DFT results

formula  symmetry  system  expt.  theory  remark  result
ordered Hf₀.₂₅Zr₀.₅Ti₀.₂₅N  P6̄m2, no. 187  -  -  DFT (r2SCAN)  -  a 3.118 Å; unit-cell edge length c 10.77 Å; mass density 8.518 g cm⁻³; average distance from each atom to its closest neighbor 2.233 Å
Ti₃SrBa₂O₉  P3m1, no. 156  -  -  DFT (PBEsol)  -  a 5.592 Å; unit-cell edge length c 6.861 Å; mass density 5.809 g cm⁻³; average distance from each atom to its closest neighbor 2.058 Å
Cu₃PS₄  P4̄3m, no. 215  -  -  DFT (r2SCAN)  -  a 5.159 Å; mass density 4.231 g cm⁻³; average distance from each atom to its closest neighbor 2.171 Å
CoAl4  R-3m  -  -  DFT (r2SCAN)  -  a 2.784 Å; unit-cell edge length c 32.25 Å; mass density 3.842 g cm⁻³; average distance from each atom to its closest neighbor 2.583 Å
Rb2CdF2Cl2  I4/mmm  at 4.5 GPa  -  DFT (r2SCAN)  -  a 4.446 Å; unit-cell edge length c 15.07 Å; mass density 4.375 g cm⁻³; average distance from each atom to its closest neighbor 2.512 Å; shortest bond length from Cd to its first coordination sphere 2.223 Å; longest Cd–X distance (X = first-shell neighbor) 2.533 Å
VP2  C2/m  +1.6% uniaxial strain along [001]  VP2 (C2/m): a = 8.463, b = 3.105, c = 7.169 Å (Rietveld refinement of powder XRD, on the paper's own axes); unstrained VP2 (C2/m): density 4.557 g/cm³ (X-ray)  DFT (r2SCAN)  -  a 8.423 Å; lattice constant b 3.102 Å; unit-cell edge length c 7.272 Å; mass density 4.540 g cm⁻³; average distance from each atom to its closest neighbor 2.372 Å; shortest bond length from V to its first coordination sphere 2.424 Å
InCu₂  Cmcm, no. 63  -  -  DFT (r2SCAN)  -  a 8.805 Å; lattice constant b 4.741 Å; unit-cell edge length c 4.304 Å; mass density 8.942 g cm⁻³; average distance from each atom to its closest neighbor 2.581 Å; shortest bond length from In to its first coordination sphere 2.697 Å
Cs2KMoBr6  Fm-3m  -  -  hybrid DFT (HSE06)  -  a 11.49 Å; mass density 3.852 g cm⁻³; average distance from each atom to its closest neighbor 2.948 Å; mean nearest-neighbor distance d_NN(Br) 2.598 Å
MgCaRb₂F₆  Fm3̄m, no. 225  under an applied pressure of 4.5 GPa  -  hybrid DFT (HSE06)  -  a 8.354 Å; mass density 3.980 g cm⁻³; average distance from each atom to its closest neighbor 2.192 Å; shortest bond length from Mg to its first coordination sphere 1.972 Å; longest Mg–X distance (X = first-shell neighbor) 1.972 Å; volume strain ε_V -6.229 %
AlN  P4₂/mnm, no. 136  -  AlN (hexagonal, P63mc): density 3.26 g/cm³ (theoretical)  DFT (r2SCAN)  -  a 5.282 Å; unit-cell edge length c 3.098 Å; mass density 3.150 g cm⁻³; average distance from each atom to its closest neighbor 1.862 Å; shortest bond length from Al to its first coordination sphere 1.862 Å; longest Al–X distance (X = first-shell neighbor) 1.911 Å
Ti₃O₄  I4/mmm, no. 139  -  -  DFT (r2SCAN)  -  a 4.124 Å; unit-cell edge length c 8.158 Å; mass density 4.968 g cm⁻³; average distance from each atom to its closest neighbor 2.049 Å
ordered Mg₀.₂₅Hg₀.₇₅Se₀.₂₅Te₀.₇₅  R3m, no. 160  (0001) in-plane biaxial strain of +0.8%  -  DFT (r2SCAN)  -  a 4.609 Å; unit-cell edge length c 44.19 Å; mass density 6.667 g cm⁻³; average distance from each atom to its closest neighbor 2.773 Å; shortest bond length from Hg to its first coordination sphere 2.679 Å; longest Hg–X distance (X = first-shell neighbor) 2.856 Å
Cu₃Pd  I4/mmm, no. 139  -  -  DFT (r2SCAN)  -  a 3.710 Å; unit-cell edge length c 7.202 Å; mass density 9.953 g cm⁻³; average distance from each atom to its closest neighbor 2.585 Å
HfTi2InC  P4/mmm  -  -  DFT (r2SCAN)  -  a 4.259 Å; unit-cell edge length c 4.469 Å; mass density 8.214 g cm⁻³; average distance from each atom to its closest neighbor 2.327 Å; mean nearest-neighbour (NN) distance of titanium for a coordination number of 2 2.130 Å
NiPSe3  C2/m  -  a = 6.13, b = 10.617, c = 6.868 Å (295 K, powder X-ray diffraction, on the paper's own axes)  r²SCAN+rVV10  not the ground state  a 6.142 Å; lattice constant b 10.64 Å; unit-cell edge length c 6.911 Å; mass density 5.027 g cm⁻³; average distance from each atom to its closest neighbor 2.272 Å; interaxial angle β in the conventional cell 107.1 deg
TlBiS2  R-3m  at 0.5 GPa  TlBiS2 (R-3m) at ambient pressure: a = 4.104, c = 21.93 Å (X-ray diffraction)  DFT (r2SCAN)  -  a 4.109 Å; unit-cell edge length c 22.17 Å; mass density 7.340 g cm⁻³; average distance from each atom to its closest neighbor 2.928 Å; shortest bond length from Tl to its first coordination sphere 3.188 Å; longest Tl–X distance (X = first-shell neighbor) 3.188 Å
Sn₃NiBa  I4mm, no. 107  -  a = 4.82 Å (single crystal, single-crystal X-ray diffraction)  DFT (r2SCAN)  -  a 4.830 Å; unit-cell edge length c 10.98 Å; mass density 7.157 g cm⁻³; average distance from each atom to its closest neighbor 2.767 Å; shortest bond length from Ni to its first coordination sphere 2.551 Å; longest Ni–X distance (X = first-shell neighbor) 2.612 Å
AlSeI  C2/m, no. 12  -  AlSeI (monoclinic, P21/m): density 3.3 g/cm³  HSE06+D3  -  a 15.17 Å; lattice constant b 3.906 Å; unit-cell edge length c 7.266 Å; mass density 3.781 g cm⁻³; average distance from each atom to its closest neighbor 2.451 Å; interaxial angle β in the conventional cell 108.1 deg
Ta₂Ba₃O₈  R3̄m, no. 166  -  -  DFT (r2SCAN)  -  a 6.074 Å; unit-cell edge length c 21.34 Å; mass density 6.590 g cm⁻³; average distance from each atom to its closest neighbor 2.031 Å
Fe₂Sb₂O₇  C2/m, no. 12  -  -  DFT (PBEsol)  not the ground state; doubtful  a 6.560 Å; interaxial angle β in the conventional cell 100.9 deg
Zn₂CdS₂Se  I4̄m2, no. 119  under an applied pressure of 2 GPa  -  DFT (r2SCAN)  -  a 3.935 Å; unit-cell edge length c 16.94 Å; mass density 4.890 g cm⁻³; average distance from each atom to its closest neighbor 2.380 Å; shortest bond length from Se to its first coordination sphere 2.423 Å; longest Se–X distance (X = first-shell neighbor) 2.423 Å
SnCa₆O₈  Fm3̄m, no. 225  under an applied pressure of 1.5 GPa  -  DFT (r2SCAN)  -  a 9.506 Å; mass density 3.767 g cm⁻³; average distance from each atom to its closest neighbor 2.249 Å; shortest bond length from O to its first coordination sphere 2.104 Å; longest O–X distance (X = first-shell neighbor) 2.377 Å; volume strain ε_V -1.327 %
Mg₂BaO₃  Immm, no. 71  under an applied pressure of 4 GPa  -  DFT (r2SCAN)  -  a 3.555 Å; lattice constant b 4.136 Å; unit-cell edge length c 10.45 Å; mass density 5.056 g cm⁻³; average distance from each atom to its closest neighbor 2.129 Å; shortest bond length from Mg to its first coordination sphere 1.998 Å
AlAuHf  F4̄3m, no. 216  -  -  DFT (r2SCAN)  -  a 6.250 Å; mass density 10.95 g cm⁻³; average distance from each atom to its closest neighbor 2.706 Å
BiLi₂RbBr₃Cl₃  P1, no. 1  -  -  DFT (r2SCAN)  -  a 6.807 Å; lattice constant b 6.809 Å; unit-cell edge length c 8.932 Å; mass density 3.361 g cm⁻³; average distance from each atom to its closest neighbor 2.686 Å; shortest bond length from Rb to its first coordination sphere 3.261 Å
Ge3Se4O2  P1  +1.2% biaxial strain in the (010) plane  -  DFT (r2SCAN)  -  a 6.019 Å; lattice constant b 5.980 Å; unit-cell edge length c 6.837 Å; mass density 4.420 g cm⁻³; average distance from each atom to its closest neighbor 2.043 Å; shortest bond length from Ge to its first coordination sphere 1.772 Å
NiBa₂SbO₆  Fm3̄m, no. 225  -  -  DFT (r2SCAN)  -  a 8.022 Å; mass density 7.092 g cm⁻³; average distance from each atom to its closest neighbor 2.166 Å; mean nearest-neighbour (NN) distance of barium for a coordination number of 12 2.836 Å
BiIn₂SbSe₄  P2/m, no. 10  (001) in-plane biaxial strain of +0.8%  -  DFT (r2SCAN)  -  a 7.403 Å; lattice constant b 4.272 Å; unit-cell edge length c 7.497 Å; mass density 6.496 g cm⁻³; average distance from each atom to its closest neighbor 2.992 Å; shortest bond length from Bi to its first coordination sphere 2.985 Å
ordered YSc₀.₅In₀.₅N₂  P4mm, no. 99  (001) in-plane biaxial strain of +2%  -  DFT (r2SCAN)  -  a 3.446 Å; unit-cell edge length c 9.312 Å; mass density 5.911 g cm⁻³; average distance from each atom to its closest neighbor 2.259 Å; shortest bond length from Sc to its first coordination sphere 2.174 Å; longest Sc–X distance (X = first-shell neighbor) 2.437 Å
InAgSiSe₄  I4̄, no. 82  -  -  DFT (r2SCAN)  -  a 5.811 Å; unit-cell edge length c 10.80 Å; mass density 5.159 g cm⁻³; average distance from each atom to its closest neighbor 2.392 Å
Co₂As₂O₇  C2/m, no. 12  under an applied pressure of 15 GPa  -  hybrid DFT (HSE06)  -  a 6.330 Å; lattice constant b 8.081 Å; unit-cell edge length c 4.692 Å; mass density 5.344 g cm⁻³; average distance from each atom to its closest neighbor 1.724 Å
Mg₆GeO₈  Fm3̄m, no. 225  under an applied pressure of 3 GPa  -  DFT (r2SCAN)  -  a 8.319 Å; mass density 3.997 g cm⁻³; average distance from each atom to its closest neighbor 1.998 Å; shortest bond length from O to its first coordination sphere 1.904 Å; longest O–X distance (X = first-shell neighbor) 2.087 Å; volume strain ε_V -1.850 %